Computed values

Q: What does AM05 give for Sr2CoOsO6 (strontium cobalt osmium oxide) (space group I4/m, #87)?
A: The density of states within about 0.2 eV of the Fermi energy is 0.810 states/eV per atom, the spin polarization near the Fermi level is 16.14 % and the maximum spin magnetic moment on a single atom is 2.573 μB.

Task: estimate the r2SCAN result for Al5 As2 Ga1 P4 (space group Cm, #8).
Answer: computed direct gap Eg,dir 1.933 eV

Q: What does revTPSS give for ordered In0.75Al0.25Sb (space group Amm2, #38)?
A: The computed E_gap is 0.19 eV.

Task: estimate the r2SCAN result for Ba6IrO (space group P-31m).
Answer: volume 48.3 A^3/atom

Task: estimate the r2SCAN result for CdAu4As2 (cadmium gold arsenide) (space group R-3m, #166) (remark: doubtful: it relaxed to a cell whose proportions differ from the given one's by over 8%).
Answer: E_form 0.15 eV per atom

Q: What does PBEsol+SOC give for Mn2InTaO6 (space group R3)?
A: The maximum spin magnetic moment on a single atom is 4.357 μB and the magnitude of the largest atomic orbital magnetic moment is 0.007 μB.

Q: What does PET-OMat-S (machine-learned potential) give for C3 Mo1 N3 Nb5 (space group P3m1, #156)?
A: The polycrystalline shear modulus in the Voigt-Reuss-Hill approximation is 169.3 GPa, the VRH-averaged elastic modulus E is 426.8 GPa, the c11 is 517.6 GPa, the c12 is 177.1 GPa, the c13 is 154.2 GPa and the c33 is 675.5 GPa.

Q: What does PET-MAD-S 1.6 (machine-learned potential) give for ordered InP0.6Sb0.4 (space group Imm2, #44) (ε_biax = +4.5% in the (001) plane)?
A: The volume is 30.0 A^3/atom.

Task: estimate the PET-OMat-S (machine-learned potential) result for CuAuNiSn2 (space group P3m1).
Answer: B0 101 GPa

Task: estimate the r2SCAN result for intermetallic Hf2ZrScNb4 (space group Cmm2, #35) (ordered, space group Cmm2, 67% unlike pairs).
Answer: volume 20.4 A^3/atom

Task: estimate the PBEsol result for Rb2Hg3Pb2S8 (rubidium mercury lead sulfide) (space group P-1, #2) (remark: doubtful).
Answer: orientationally averaged electronic relative permittivity εr,∞ 7.831 and n∞ (orientational average) 2.798

Task: estimate the WC result for intermetallic MnPtGa2 (space group P4/mmm, #123) (remark: not the ground state).
Answer: μ_orb of the most magnetic element 0.038 μB

Q: What does MN12-SX give for As1 Cs3 S4 (space group I-43m, #217)?
A: The effective mass of electrons is 0.43 m0.

Task: estimate the PBEsol result for intermetallic MgLi8 (space group I4/mmm, #139).
Answer: density of states within about 0.2 eV of the Fermi energy 0.463 states/eV per atom

Task: estimate the rev-vdW-DF2 result for Hf1 S8 Se2 Sn4 (space group C2/m, #12).
Answer: volume 23.7 A^3/atom

Task: estimate the HSE06+D3 result for C5H4N2O2 (space group P2_1/m, #11) (uniaxially strained by -2% along [010]).
Answer: computed E_gap 4.38 eV

Task: estimate the r²SCAN+rVV10 result for Bi2 Ge3 Te6 (space group R3m, #160) (external pressure of 0.5 GPa) (remark: doubtful: the average over energy may be far from the value at the Fermi level itself, and can even change the other way).
Answer: density of states within about 0.4 eV of the Fermi energy 0.258 states/eV per atom

Task: estimate the r2SCAN result for ordered Cu2CdSi0.5Ge0.5S4 (space group Amm2, #38).
Answer: E_form -0.59 eV per atom

Q: What does r2SCAN give for Ba3CaSi2O9 (space group P-3m1)?
A: The density of states within about 0.4 eV of the Fermi energy is 0.623 states/eV per atom.

Task: estimate the PBEsol+D3(BJ) result for Ge1 Rb2 Se4 Zn1 (space group P4/nbm, #125) (remark: doubtful: it includes the strain energy of another functional's geometry).
Answer: total-energy difference E − E(ordered I-42m) 9.056 meV per atom

Q: What does PET-OMAD-S (machine-learned potential) give for Ca4Cu8SiGeAs6 (space group I-42m)?
A: The volume is 16.9 A^3/atom.

Task: estimate the PET-OMat-S (machine-learned potential) result for intermetallic Sc4Ag2LiAl (space group R-3m, #166).
Answer: E_form -0.23 eV per atom

Q: What does rev-vdW-DF2 give for Ge2 La1 Pt1 Si1 (space group I4mm, #107)?
A: The density of states within about 0.2 eV of the Fermi energy is 0.280 states/eV per atom, the polycrystalline shear modulus in the Voigt-Reuss-Hill approximation is 43.01 GPa, the VRH-averaged elastic modulus E is 112.9 GPa, the c11 is 149.8 GPa, the c12 is 79.00 GPa and the c13 is 73.95 GPa.

Q: What does PET-OMat-S (machine-learned potential) give for intermetallic HfLi4Zn (space group F-43m, #216)?
A: The isotropic aggregate VP is 3.691 km s⁻¹, the polycrystalline transverse sound velocity is 2.012 km s⁻¹ and the elastic-constant Debye temperature TD is 264.5 K.

Task: estimate the r2SCAN result for BeK2F4 (beryllium potassium fluoride) (space group I-42m, #121).
Answer: volume 17.2 A^3/atom
As measured, BeK2F4 (Pnma) has a volume of 14.41 Å³/atom (diffraction).

Q: What does PET-OMAD-S (machine-learned potential) give for NaAgTa2N4 (space group C2) (C2 order)?
A: The polycrystalline shear modulus in the Voigt-Reuss-Hill approximation is 31.13 GPa, the VRH-averaged elastic modulus E is 84.30 GPa, the highest Γ-point phonon frequency of the simulation cell is 946.4 1/cm, the total-energy difference E − E(ordered I-4) is -0.809 meV per atom, the Poisson's ratio (Hill) is 0.354 and the isotropic aggregate VP is 4.236 km s⁻¹.

Task: estimate the PET-OMat-S (machine-learned potential) result for intermetallic Pd3AgCu4In4 (space group P3m1, #156).
Answer: volume 16.4 A^3/atom

Q: What does r²SCAN+rVV10 give for intermetallic Pd3Ga (space group P6_3/mmc, #194)?
A: The E_form is -0.46 eV per atom.

Q: What does PBEsol give for orthorhombic MgSiN2 (uniaxially strained by +0.8% along [001])?
A: The effective mass of electrons is 0.35 m0.

Task: estimate the PET-OMat-S (machine-learned potential) result for Li3 Nb1 S2 Se2 (space group Cmm2, #35) (ε_biax = +1.6% in the (100) plane).
Answer: volume 30.1 A^3/atom

Task: estimate the RS-DDH result for Ag3 C6 Co1 N6 (space group P-31m, #162).
Answer: computed direct gap Eg,dir 5.920 eV

Task: estimate the HSE06 result for Ti9O17 (space group P-1) (+1% biaxial strain in the (010) plane).
Answer: strain-induced change in total energy 2.441 meV per atom and ⟨σ∥⟩ (tension positive) 3.660 GPa